DFT results

According to r2SCAN+rVV10, AgZn2InTe4 in I-4 has a volume of 30.6 Å³/atom.

When Fe23B6 (Fm-3m) is measured, the volume is 10.74 Å³/atom (diffraction). At the r²SCAN level, Cr23C6-type Fe23B6 in Fm-3m shows a volume of 10.5 Å³/atom.

According to r2SCAN+U, SrCoF6 in R-3m has a volume of 12.2 Å³/atom.

At the r²SCAN level, BaGdPd2P2 in P63/mmc shows a volume of 21.8 Å³/atom.

According to r²SCAN, V13Rh3 in Amm2 has a volume of 13.2 Å³/atom.

According to r²SCAN, HfMnNi4 in F-43m has a volume of 12.6 Å³/atom.

Experimentally, CaRh2O4 (Pnma) has a volume of 10.48 Å³/atom (diffraction). According to r2SCAN+rVV10, CaRh2O4 in Pnma has a volume of 10.7 Å³/atom.

Experiment gives ScS (Fm-3m) a volume of 17.23 Å³/atom (diffraction). According to r²SCAN, B1 ScS has a volume of 17.7 Å³/atom.

In experiments on ScAuGe (P63mc), the volume is 18.34 Å³/atom (diffraction). According to r²SCAN, ScAuGe in P6_3mc has a volume of 18.6 Å³/atom.

At the r²SCAN level, CoZn3 in I4/mmm shows a volume of 12.7 Å³/atom.

According to r²SCAN, VRu3 in P6_3/mmc has a volume of 13.4 Å³/atom.

At the r²SCAN level, Ruddlesden-Popper Sr2FeO4 shows a volume of 13.0 Å³/atom.

According to r²SCAN, RhPt5 in C2/m (non-spin-polarized) has a volume of 15.0 Å³/atom.

Experimentally, CaMn2Ge2 (I4/mmm) has a volume of 18.92 Å³/atom (diffraction). At the r²SCAN level, CaMn2Ge2 in I4/mmm shows a volume of 18.9 Å³/atom.

At the r2SCAN+rVV10 level, Ag2HgSiTeS3 in Cm shows a volume of 23.7 Å³/atom.

Measurements on Sc2O3 (Ia-3) find a volume of 11.80 Å³/atom (diffraction). At the r²SCAN level, Sc2O3 in R-3c shows a volume of 11.7 Å³/atom.

At the r²SCAN level, Fe3Co4 in I4/mmm shows a volume of 11.3 Å³/atom.

According to r2SCAN+rVV10, ordered InAs0.75P0.25 in P-43m has a volume of 27.4 Å³/atom.

At the r²SCAN level, Nb6V3Ni3C2 in Imm2 shows a volume of 13.6 Å³/atom.

At the r²SCAN level, OsAl2 in I4/mmm shows a volume of 13.8 Å³/atom.

According to r²SCAN, Zn2SnSe4 in I-42m has a volume of 25.8 Å³/atom.

According to r²SCAN, NaNb6Se8 in I-42m has a volume of 20.4 Å³/atom.

At the r2SCAN+rVV10 level, PbTe2 in I4/mcm shows a volume of 33.0 Å³/atom.

At the r²SCAN level, BaSr7MnTi7O24 in R3m shows a volume of 11.9 Å³/atom.